DFT results

At the HSE06 level, rhodium trifluoride (space group R-3c) shows a computed minimum direct band gap of 3.33 eV. As measured, InGaO3 (β-Ga2O3 type, C2/m) has a band gap of 3.3 eV (approximate). At the HSE06 level, hexagonal InGaO3 (space group P63/mmc) shows a computed minimum direct band gap of 3.54 eV, a density of 6.73 g/cm3 and an energy relative to competing phases of 0 meV atom⁻¹. Measurements on MgGa2Se4 (R-3m) find a band gap of 2.2 eV (290 K, optical absorption). At the HSE06+D3 level, magnesium gallium selenide (space group R-3m) shows a computed minimum direct band gap of 1.37 eV, a density of 4.92 g/cm3 and an energy relative to competing phases of 9 meV atom⁻¹. In the lab, Li2BaGeS4 (I-42m) shows a band gap of 3.66 eV (powder). At the HSE06 level, Li2BaGeS4 (space group I-42m) shows a computed minimum direct band gap of 3.22 eV. At the r2SCAN+U+rVV10 level, CrOF (space group P21/m) shows a computed minimum direct band gap of 2.55 eV. According to HSE06, thallium(III) chloride (space group Pnnm) has a computed minimum direct band gap of 2.46 eV. According to r²SCAN, La2CeO5 (space group R-3m) has a computed minimum direct band gap of 2.26 eV. According to HSE06, CrUO5(SO4) (space group P-1) has a computed minimum direct band gap of 3.91 eV. According to HSE06+D3, Nb2WO6(SeO3)2 (space group C2) has a computed minimum direct band gap of 4.83 eV, a density of 5.01 g/cm3 and an energy relative to competing phases of 28 meV atom⁻¹. At the HSE06+D3 level, IrPTe (space group Pca21) shows a computed minimum direct band gap of 2.11 eV, a density of 10.97 g/cm3 and an energy relative to competing phases of -55 meV atom⁻¹. At the HSE06 level, RbYZnTe3 (space group Pnma) shows a computed minimum direct band gap of 2.05 eV. At the r²SCAN level, Pb2Bi2U2O11 (space group Pm) shows a computed minimum direct band gap of 1.54 eV. According to HSE06, Ba2BiScO6 (space group Fm-3m) has a computed minimum direct band gap of 3.59 eV. At the HSE06 level, SnO(SO4) (space group C2/c) shows a computed minimum direct band gap of 4.97 eV. According to HSE06, PbCuI3 (space group R3m) has a computed minimum direct band gap of 2.10 eV. At the HSE06 level, alpha-mercurous molybdate shows a computed minimum direct band gap of 2.56 eV. At the HSE06 level, Cs2Sn2O3 (space group I213) shows a computed minimum direct band gap of 2.21 eV. At the HSE06+D3 level, BaPb(BO3)2 (space group R-3) shows a computed minimum direct band gap of 4.38 eV, a density of 5.76 g/cm3 and an energy relative to competing phases of 4 meV atom⁻¹. According to HSE06, KAc3P2Te2 (space group R-3m) has a computed minimum direct band gap of 1.44 eV. According to HSE06, K3ZnH5 (space group I4/mcm) has a computed minimum direct band gap of 4.85 eV. According to HSE06, PdInCl7 (space group C2/m) has a computed minimum direct band gap of 1.45 eV. According to HSE06, Tl2BiCu3Se4 (space group P-1) has a computed minimum direct band gap of 0.76 eV. At the HSE06 level, Sc2HfO4I2 (space group P-3m1) shows a computed minimum direct band gap of 3.10 eV. According to HSE06, SnGeO2 (space group P-1) has a computed minimum direct band gap of 2.23 eV. At the HSE06 level, Mg2SeS (space group P4/mmm) shows a computed minimum direct band gap of 3.21 eV. At the r²SCAN level, LiBe4AlN4 (space group P2/m) shows a computed minimum direct band gap of 5.42 eV. At the HSE06 level, CaMgS2 (space group R-3m) shows a computed minimum direct band gap of 4.69 eV. According to r²SCAN, Bi2B8O15 (space group P-1) has a computed minimum direct band gap of 5.21 eV. At the r²SCAN level, CuMg2O2F (space group R-3m) shows a computed minimum direct band gap of 2.40 eV. As measured, Ga2O3 (R-3c) has a smallest direct gap of 5.32 eV (corundum). At the r²SCAN level, α-Ga2O3 (space group R-3c) shows a computed minimum direct band gap of 3.81 eV. According to HSE06, CsAlS2 (space group C2/c) has a computed minimum direct band gap of 4.68 eV.